DFT results

Task: estimate the r²SCAN result for KTlI2 in P-6m2.
Answer: formation energy -1.17 eV per atom

Q: What does r²SCAN give for Zn15Lu4 in C2/m?
A: The V/N is 16.9 Å³/atom.

Q: What does r²SCAN give for Gd2NiIr3Si4 in P-4m2?
A: The calculated band gap Eg is 0.00 eV.

Q: What does HSEsol give for Li2Se in P4/nmm?
A: The calculated direct gap Eg^dir is 3.93 eV, the calculated density is 3.12 g/cm^3 and the signed distance to the hull of all other phases (positive above) is 68 meV atom⁻¹.
Experiment gives Li2Se (Fm-3m) a density of 2.91 g/cm³.

Q: What does r²SCAN give for In3Rh4Dy in I4/mmm?
A: The calculated density is 11.13 g/cm^3 and the DOS at EF is 0.254 per eV per atom.

Task: estimate the r2SCAN+rVV10 result for ReCsCl4 in I4/mcm.
Answer: calculated density 3.89 g/cm^3, signed distance to the hull of all other phases (positive above) 331 meV atom⁻¹ and E_coh 3.50 eV per atom

Task: estimate the r²SCAN result for Pb4CuO5 in P422.
Answer: maximum on-site magnetic moment 0.55 Bohr magnetons, μ0M 0.00 T and E(lowest non-FM order) − E(FM) -81 meV per magnetic atom

Task: estimate the r²SCAN result for Au3P3H4 in C2/c.
Answer: signed distance to the hull of all other phases (positive above) 36 meV atom⁻¹

Task: estimate the r²SCAN result for Al2Be2CaP4 in P-3m1.
Answer: formation energy -0.70 eV per atom

Task: estimate the r2SCAN+U result for MnCrGeO6 in P42nm.
Answer: formation energy -1.92 eV per atom

Task: estimate the r2SCAN+rVV10 result for CuBa in P6_3/mmc.
Answer: formation energy -0.02 eV per atom

Task: estimate the r2SCAN+rVV10 result for CdSrSb2 in C2/m.
Answer: V/N 29.4 Å³/atom

Q: What does r2SCAN+rVV10 give for Ca3Cu2O4Br2 in I4/mmm?
A: The calculated density is 4.54 g/cm^3, the signed distance to the hull of all other phases (positive above) is -5 meV atom⁻¹ and the E_coh is 4.81 eV per atom.

Q: What does PBE give for Ir5Ce in P6/mmm?
A: The V/N is 17.7 Å³/atom.
Experimentally, it has a volume of 17.43 Å³/atom (diffraction).

Task: estimate the r²SCAN result for ZnCuPt2 in R-3m (spin-restricted).
Answer: V/N 13.7 Å³/atom

Task: estimate the r²SCAN result for SnAgMgLi in F-43m.
Answer: calculated density 5.73 g/cm^3, signed distance to the hull of all other phases (positive above) 48 meV atom⁻¹, E_coh 2.60 eV per atom and DOS at EF 0.16 per eV per atom